Simulation summary

* Na$_4$CTe$_6$O (P$\bar{6}$2m): PBE+D3 density of states within about 0.4 eV of the Fermi level 0.452 states/eV per atom
* strontium peroxide (Fm$\bar{3}$m), 4 GPa: rev-vdW-DF2 volume 15.9 Å³ per atom; vs measured: SrO2 (I4/mmm) at ambient pressure: volume 13.76 Å³/atom (diffraction)
* ordered Sn$_{0.5}$Si$_{0.5}$O$_2$ (P321): WC calculated smallest direct gap 2.347 eV
* Al$_2$NiCo (P4/mmm), 16 GPa: LDA density of states within about 0.2 eV of the Fermi level 0.498 states/eV per atom, mean Fermi velocity 4.205 10⁵ m/s
* GaB5N5As (P3m1): LDA density of states within about 0.4 eV of the Fermi level 0.280 states/eV per atom
* NbTa$_3$Zr$_2$N$_6$ (P$\bar{6}$m2): r2SCAN density of states within about 0.4 eV of the Fermi level 0.281 states/eV per atom
* Ni$_2$PtMn (Pmm2): SevenNet-0 (machine-learned potential) volume 12.5 Å³ per atom
* trigonal tellurium: LDA volume 31.5 Å³ per atom; vs measured: volume 33.94 Å³/atom (diffraction)
* NbCsSe$_3$ (Pm$\bar{3}$m): PBEsol formation energy -0.82 eV per atom
* thortveitite-type scandium disilicate, (001) in-plane biaxial strain of -2%: PET-OMat-S+D3(BJ) (machine-learned potential) volume 11.4 Å³ per atom; vs measured: unstrained Sc2Si2O7 (C2/m): volume 11.47 Å³/atom (diffraction)
* orthorhombic indium monosulfide (Pnnm), 2 GPa: PBEsol volume 21.7 Å³ per atom; vs measured: InS (Pnnm) at ambient pressure: volume 23.29 Å³/atom (diffraction)
* lanthanum silver oxysulfide (P3m1), 0.5 GPa: PET-OMAD-S+D3(BJ) (machine-learned potential) volume 20.7 Å³ per atom; vs measured: LaAgOS (P4/nmm) at ambient pressure: volume 18.53 Å³/atom (diffraction)
* PbCr$_7$O$_{12}$ (R$\bar{3}$): PBE+U formation energy -2.09 eV per atom
* tungsten diselenide, sheet, both in-plane lattice constants changed by +1%: r2SCAN ionization energy 5.39 eV
* TaW2Co2 (I4/mmm): MACE-MPA-0 (machine-learned potential) (remark: without LO-TO splitting) highest zone-center phonon 173 cm⁻¹
* PtCs$_2$H$_6$ (Fm$\bar{3}$m): HSE06@PBE calculated smallest direct gap 4.833 eV